Volume: calculated and measured

zircon-type ScVO4
- calculated, r2SCAN: 11.72 Å³/atom
- calculated, AM05: 11.75 Å³/atom
- calculated, LDA: 11.16 Å³/atom
- calculated, optB88-vdW: 11.92 Å³/atom
- calculated, PBE: 12 Å³/atom
- calculated, PBEsol: 11.61 Å³/atom
- calculated, HSE06: 11.72 Å³/atom
- calculated, MS2: 11.9 Å³/atom
- experiment: 11.79 Å³/atom (296 K, diffraction)
- experiment: 11.72 Å³/atom (diffraction)

PuRh2 (Fd-3m)
- calculated, SOGGA: 16.67 Å³/atom
- calculated, HSEsol: 16.94 Å³/atom
- calculated, r2SCAN: 17.54 Å³/atom
- calculated, HSE06: 17.45 Å³/atom
- calculated, PET-OMat-S (machine-learned potential): 17.45 Å³/atom
- calculated, PBEsol: 16.95 Å³/atom
- experiment: 17.49 Å³/atom (diffraction)

Er3InN (Pm-3m)
- calculated, PBE: 21.55 Å³/atom
- calculated, r2SCAN: 21.18 Å³/atom
- calculated, HSE06: 21.48 Å³/atom
- calculated, MACE-MPA-0 (machine-learned potential): 21.74 Å³/atom
- calculated, PBEsol: 21.54 Å³/atom
- calculated, rMS-RPBEl: 22.28 Å³/atom
- experiment: 21.25 Å³/atom (diffraction)

cubic Laves phase TmIr2
- calculated, PBE: 17.79 Å³/atom
- calculated, r2SCAN: 17.42 Å³/atom
- experiment: 17.42 Å³/atom (diffraction)

Na2Lu(CO3)2F (C2/c)
- calculated, r2SCAN: 12.14 Å³/atom
- experiment: 12.53 Å³/atom (293 K, diffraction)

C10H14Cl2CoN2O2 (P-1)
- calculated, r2SCAN+rVV10: 9.59 Å³/atom
- experiment: 10.18 Å³/atom (293 K, diffraction)

half-Heusler TbNiSb (F-43m)
- calculated, PET-OMat-S (machine-learned potential): 21.52 Å³/atom
- calculated, PBE: 21.71 Å³/atom
- calculated, r2SCAN: 21.17 Å³/atom
- calculated, MACE-MPA-0 (machine-learned potential): 21.64 Å³/atom
- calculated, PBEsol: 20.53 Å³/atom
- experiment: 21.11 Å³/atom (diffraction)

clinohedrite (CaZnSiO4·H2O)
- calculated, PBE0: 10.77 Å³/atom
- calculated, r2SCAN+rVV10: 10.56 Å³/atom
- calculated, PBEsol: 10.59 Å³/atom
- calculated, r2SCAN: 10.68 Å³/atom
- experiment: 10.56 Å³/atom (diffraction)
- experiment: 10.78 Å³/atom (diffraction)